First-principles data

- triclinic C₁₃H₁₃ClN₂O in P-1, triclinic: r²SCAN+rVV10 hole mass (at 14° from [1−11]) 2.7 m_e, hole mass (at 14° from [011]) 6.5 m_e, hole mass (at 26° from [10−1]) 12 m_e
- monoclinic (C₁₂H₁₀O₄N₂)Cl₂ in C2, monoclinic: r²SCAN+rVV10 volume 10.6 Å³ per atom [measured: volume 11.06 Å³/atom (173 K, diffraction)]
- monoclinic Y₄AsTe₂S in P2/m, monoclinic: r²SCAN+rVV10 elastic constant (C44) 63.5 GPa, elastic constant (C55) 63.0 GPa, elastic constant (C66) 49.5 GPa, elastic constant (C15) -24.2 GPa, elastic constant (C25) 24.1 GPa, elastic constant (C35) 0.0 GPa
- trigonal Cs₂LiRuCl₆ in P-3m1, trigonal: r²SCAN+rVV10 hole mass (in the ab plane) 9.9 m_e, hole mass (along c) 9.2 m_e
- orthorhombic CaCu₂GaSi in Imm2, orthorhombic: r2SCAN mean interband ε2 from 800 to 2500 nm 18
- hexagonal RbCdP in P6₃/mmc, hexagonal: r²SCAN+rVV10 shifted to the HSE06 gap refractive index at 589 nm (across c) 3.11, refractive index at 589 nm (along c) 2.39
- Cu2TeCl2 in P-1: r²SCAN+rVV10 nearest neighbours (Cu–Cl) 2.27 Å, nearest neighbours (Cu–Te) 2.51 Å
- rhombohedral BaY(BO₃)₂ in R-3, rhombohedral: r2SCAN calculated band gap 0.00 eV